Compound  Space group  Case  measured  Theory  Result
BaSr2Te3  P-3m1  -  -  r²SCAN  lattice constant a 4.826 Å; lattice constant c 11.84 Å; density 4.836 g/cm³; mean distance to the nearest neighbour 3.395 Å
Ta4FeCo  I422  -  -  r²SCAN  lattice constant a 6.043 Å; lattice constant c 5.052 Å; density 15.09 g/cm³; mean distance to the nearest neighbour 2.569 Å; shortest distance from Ta to its first shell of neighbours 2.590 Å; longest distance from Ta to its first shell of neighbours 3.205 Å
MgCdTe2  Pm  -  -  r²SCAN  lattice constant a 7.968 Å; lattice constant b 4.675 Å; lattice constant c 7.992 Å; density 4.617 g/cm³; mean distance to the nearest neighbour 2.817 Å; β of the conventional cell 108.8 °
SnPbGe2Te6  P312  +0.5% biaxial strain in the (0001) plane  -  r2SCAN+rVV10  lattice constant a 7.267 Å; lattice constant c 7.357 Å; density 6.104 g/cm³; mean distance to the nearest neighbour 2.662 Å; shortest distance from Te to its first shell of neighbours 2.586 Å; longest distance from Te to its first shell of neighbours 2.586 Å
chalcopyrite ZnSiP2  I-42d  -  a = 5.4, c = 10.44 Å, density 3.39 g/cm³ (X-ray)  r²SCAN  lattice constant a 5.374 Å; lattice constant c 10.46 Å; density 3.418 g/cm³; mean distance to the nearest neighbour 2.280 Å
MgTiIrGa  F-43m  +2% [111] uniaxial strain  -  HSE  lattice constant a 6.214 Å; density 9.250 g/cm³; mean distance to the nearest neighbour 2.672 Å; shortest distance from Ti to its first shell of neighbours 2.668 Å; longest distance from Ti to its first shell of neighbours 2.760 Å; mean transverse strain -0.413 %
SrCa5O6  C2/m  (001)-plane biaxial strain: -0.5%  -  r²SCAN  lattice constant a 5.924 Å; lattice constant b 10.26 Å; lattice constant c 5.961 Å; density 3.729 g/cm³; mean distance to the nearest neighbour 2.373 Å; shortest distance from Sr to its first shell of neighbours 2.488 Å
MgTl2SiTe4  I-42m  -  -  HSE  lattice constant a 8.587 Å; lattice constant c 7.022 Å; density 6.231 g/cm³; mean distance to the nearest neighbour 2.812 Å; shortest distance from Mg to its first shell of neighbours 2.817 Å; longest distance from Mg to its first shell of neighbours 2.817 Å
Sb2O5  Fdd2  (001)-plane biaxial strain: -2%  unstrained Sb2O5 (C2/c): density 6.7 g/cm³  r²SCAN  lattice constant a 8.845 Å; lattice constant b 17.89 Å; lattice constant c 5.046 Å; density 5.383 g/cm³; mean distance to the nearest neighbour 1.911 Å; shortest distance from Sb to its first shell of neighbours 1.903 Å
Ti2PdNi3Al2  P-4m2  -  -  r²SCAN  lattice constant a 4.198 Å; lattice constant c 5.969 Å; density 6.821 g/cm³; mean distance to the nearest neighbour 2.552 Å; shortest distance from Pd to its first shell of neighbours 2.595 Å; longest distance from Pd to its first shell of neighbours 2.624 Å
MgAgGaSe3  Cm  -  -  HSE  lattice constant a 4.087 Å; lattice constant b 6.049 Å; lattice constant c 7.203 Å; density 4.738 g/cm³; mean distance to the nearest neighbour 2.470 Å; mean distance from Se to its 4 nearest neighbours 2.558 Å
PbBi2S4  R-3m  -  PbBi2S4 (galenobismutite, Pnma): density 7.04 g/cm³  r2SCAN+rVV10  lattice constant a 4.061 Å; lattice constant c 38.43 Å; density 6.838 g/cm³; mean distance to the nearest neighbour 2.821 Å
Pb3Sn3SeS5  Cm  -1.5% biaxial strain in the (100) plane  -  HSE  lattice constant a 7.138 Å; lattice constant b 12.05 Å; lattice constant c 7.864 Å; density 6.262 g/cm³; mean distance to the nearest neighbour 2.757 Å; shortest distance from Pb to its first shell of neighbours 2.781 Å
Sc2InGaN4  R3m  +2.4% [0001] uniaxial strain  -  GGA-PBEsol  lattice constant a 3.149 Å; lattice constant c 31.36 Å; density 6.115 g/cm³; mean distance to the nearest neighbour 2.218 Å; shortest distance from N to its first shell of neighbours 2.175 Å; longest distance from N to its first shell of neighbours 2.319 Å
Cu2O  Cmcm  -  Cu2O (Cu2O type, Pn-3m): density 6.1 g/cm³ (293 K, X-ray density)  r²SCAN  lattice constant a 3.692 Å; lattice constant b 7.213 Å; lattice constant c 5.889 Å; density 6.061 g/cm³; mean distance to the nearest neighbour 1.856 Å; mean distance from Cu to its 2 nearest neighbours 1.858 Å
NaRb2TlCl6  R-3  -  -  r²SCAN  lattice constant a 7.544 Å; lattice constant c 17.83 Å; density 3.465 g/cm³; mean distance to the nearest neighbour 2.761 Å